Simulation summary

formula & symmetry & case & theory & remark & result & measured \\
\hline
trigonal NiHfS2 & P3m1, #156 & - & r²SCAN & - & shear modulus μ 59 GPa; elastic modulus (E) 153 GPa & - \\
trigonal CaZn2As2 & P-3m1, #164 & - & r²SCAN+rVV10 & - & total magnetic moment per atom 0.00 μ_B/atom & - \\
trigonal AlTi2Nb26S48 & P-31m, #162 & - & r²SCAN & - & cell volume per atom 18.8 Å³ per atom & - \\
trigonal BaTh5P6 & P-3m1, #164 & - & r²SCAN & - & incompressibility 96 GPa & - \\
monoclinic CsGaTeS & Cc, #9 & - & r²SCAN & - & formation energy per atom -1.05 eV/atom & - \\
tetragonal Cs2K & P42/mnm, #136 & (001) surface plane & r²SCAN & perhaps lowered by a distortion & specific surface energy 0.09 J m-2 & - \\
tetragonal KIr2Si2 & I4/mmm, #139 & - & r²SCAN & - & density 8.62 g/cc; energy relative to the most stable decomposition products 41 meV/atom; cohesive energy of the solid 5.43 eV/atom; total DOS at the Fermi energy 0.40 per eV per atom & - \\
monoclinic Na2BaGeSb2(PO4)6 & C2/m, #12 & - & r²SCAN & - & computed minimum direct band gap 4.13 eV & - \\
orthorhombic Mg6Rh5Au & Cmmm, #65 & - & r²SCAN & - & density 7.88 g/cc; energy relative to the most stable decomposition products 0 meV/atom; cohesive energy of the solid 3.93 eV/atom; total DOS at the Fermi energy 0.40 per eV per atom & - \\
W2FeOsGe2 & P-4m2 & (101) surface, no spin & r²SCAN & - & specific surface energy 2.50 J m-2 & - \\
monoclinic CsBiO2 & C2/c, #15 & - & HSE06 & - & computed minimum direct band gap 3.35 eV & - \\
PtIn2 & Fm-3m & (111) surface & r²SCAN & - & vacuum work function 4.20 eV & - \\
hexagonal Hf3Ta2Si3B & P63/mcm, #193 & (0001) surface plane & r²SCAN & - & specific surface energy 2.65 J m-2 & - \\
monoclinic Al3VO6 & P2/c, #13 & - & r²SCAN+U & - & formation energy per atom -3.15 eV/atom & - \\
In4AsP3 & Amm2 & (111) surface & r²SCAN+rVV10 & - & specific surface energy 0.95 J m-2 & - \\
monoclinic Zr3TeO8 & P21, #4 & - & r²SCAN & - & density 5.89 g/cc; cohesive energy of the solid 6.53 eV/atom & - \\
triclinic Rb4Nb4SbO6(B2O5)3(BO3) & P1, #1 & - & r²SCAN & - & self-trapped hole level depth 2.37 eV; STH binding energy 1.12 eV & - \\
triclinic K2BiS2 & P-1, #2 & - & r²SCAN+rVV10 & - & formation energy per atom -0.99 eV/atom & - \\
MnCo3 & Fm-3m & - & r²SCAN & - & site magnetic moment (max.) 3.36 μB; volume magnetization μ0M 2.30 T; abs((N_↑ − N_↓)/(N_↑ + N_↓)) at EF 55 %; FM stabilisation energy against the most favourable competing order 200 meV per magnetic atom & Co0.75Mn0.25 (alloy, Fm-3m): ordered moment 0.6 μB (for Co, average moment), saturation moment per atom 0.5 μB (magnetisation) \\
triclinic Sr4Sm4Ga3AlO16 & P-1, #2 & - & HSE06 & 4f levels left out & computed E_gap 5.54 eV & - \\
monoclinic NdTaO4 & P21/c, #14 & - & HSE06 & 4f levels left out & computed minimum direct band gap 5.33 eV & - \\
rhombohedral Na3Y3HgO7 & R3, #146 & - & HSE06 & - & computed minimum direct band gap 3.58 eV; density 5.72 g/cc; energy relative to the most stable decomposition products 54 meV/atom & - \\
KSbO3-type KBiO3 & - & - & the study of doping limits (r²SCAN, against HSE06's band edges) & - & E_pin(p-type) − E_VBM 1.88 eV; depth of the n-type pinning level below the bottom of the conduction band -1.36 eV & - \\
vaterite-type LuBO3 & C2/c, #15 & - & an estimate of Ce³⁺'s light (r²SCAN+U ΔSCF and a learned potential's force constants, scaled to measurement) & - & estimated Ce³⁺ 5d→4f emission energy 3.16 eV & - \\
monoclinic Pd5Ge3 & C2/c, #15 & - & r²SCAN & - & incompressibility 148 GPa & - \\
hexagonal MnCuGe & P-62m, #189 & (11-21) surface plane, slab: large & RPBE & - & RPBE adsorption energy of H -0.31 eV & - \\
tetragonal VFe3B4 & P-4m2, #115 & - & r²SCAN & - & density 6.51 g/cc; energy relative to the most stable decomposition products 32 meV/atom; cohesive energy of the solid 5.85 eV/atom; total DOS at the Fermi energy 0.40 per eV per atom & - \\
TiNi & Imma & - & r²SCAN & - & cell volume per atom 13.7 Å³ per atom & TiNi (P21/m): volume 13.69 Å³/atom (diffraction) \\
triclinic Cs2Mg2PtTiSb2O12 & P-1, #2 & - & r²SCAN & - & formation energy per atom -2.05 eV/atom & - \\
monoclinic PdTi5Si12O36 & C2, #5 & (11-1) surface plane & r²SCAN & - & specific surface energy 0.83 J m-2 & - \\
tetragonal Pd2AuIn & P4/mmm, #123 & (101) surface plane & r²SCAN & - & specific surface energy 1.35 J m-2 & - \\
Y2Re3Ir & R-3m & (01-12) surface & r²SCAN & - & specific surface energy 2.36 J m-2 & - \\